DFT results

Task: estimate the DFT (PBEsol) result for Au5 Cd1 Pd6 (P2/m, #10).
Answer: D$_{calc}$ 15.18 g/cc, mean distance to the closest neighbouring atom 2.792 angstrom, a 4.804 angstrom, lattice parameter b 5.730 angstrom, lattice parameter c 6.904 angstrom and cell angle beta (conventional cell) 92.47 degrees

Task: estimate the HSE06 hybrid DFT result for Ca1 O6 Y2 Zr1 (R3, #146).
Answer: a 5.696 angstrom, lattice parameter c 14.97 angstrom, D$_{calc}$ 4.796 g/cc and mean distance to the closest neighbouring atom 2.154 angstrom

Task: estimate the AM05 result for Al1 Cr1 La2 O6 (P4/mmm, #123) (remark: not the ground state).
Answer: total magnetic moment per atom 0.30 μB per atom

Task: estimate the DFT-LDA result for YCuSi (P63/mmc).
Answer: atomic volume 17.6 A^3/atom
As measured, it has a volume of 18.49 Å³/atom (diffraction).

Task: estimate the r2SCAN meta-GGA result for Ga4AlAsP4 (Imm2) (+2.25% shear strain between [100] and [010]) (remark: doubtful).
Answer: effective mass of electrons 0.36 m_e

Task: estimate the r2SCAN meta-GGA result for NiAs-type PtBi (P63/mmc).
Answer: atomic volume 23.0 A^3/atom
In the lab, it shows a volume of 22.13 Å³/atom (diffraction).

Q: What does SevenNet-l3i5 (machine-learned potential) give for Cu1 Ni2 Pd1 Sn4 (P-3m1, #164)?
A: The bulk modulus is 97 GPa.

Task: estimate the r2SCAN meta-GGA result for Ag1 Cu2 La8 (C2/m, #12) (-2.4% biaxial (010) strain at constant perpendicular cell length).
Answer: DOS near E$_{F}$ (about ±0.4 eV) 0.967 states/eV per atom, elastic strain energy 10.03 meV/atom and mean biaxial stress (tension positive) -2.149 GPa

Task: estimate the SCAN result for Mn6BSi2 (P-62m) (spins alternating (0001) planes).
Answer: total magnetic moment per atom 0.78 μB per atom

Task: estimate the DFT-LDA result for Pb2 Sc6 Sn1 Zn6 (C2/m, #12) (at p = 9 GPa).
Answer: DOS near E$_{F}$ (about ±0.4 eV) 0.718 states/eV per atom

Task: estimate the GW (G0W0 from r2SCAN) result for Ge1 I3 (R-3, #148) ((10-10) biaxial strain, ε = -1.5%).
Answer: calculated energy band gap 3.82 eV

Task: estimate the DFT (PBEsol) result for Pd8Ni3Pt (P1) (+0.8% uniaxial strain along [100]).
Answer: atomic volume 13.8 A^3/atom

Task: estimate the r2SCAN meta-GGA result for Pd2 Ta5 V1 (P-4m2, #115).
Answer: DOS near E$_{F}$ (about ±0.2 eV) 0.835 states/eV per atom, electron spin polarization in an energy window around E$_{F}$ 29.56 % and largest on-site spin moment 1.239 μB

Task: estimate the DFT (PBEsol) result for Al1 As1 In1 P1 (Pmn2$_{1}$, #31).
Answer: E$_{form}$ -0.34 eV per atom

Task: estimate the HSE06 hybrid DFT result for Mg3Pd4Ga2 (P-3m1) (+2.4% biaxial strain in the (0001) plane, other dimensions held).
Answer: calculated energy band gap 0.00 eV

Task: estimate the OFR2 result for Fe2 Ni2 Pd5 Si1 (P4/mmm, #123).
Answer: total magnetic moment per atom 0.87 μB per atom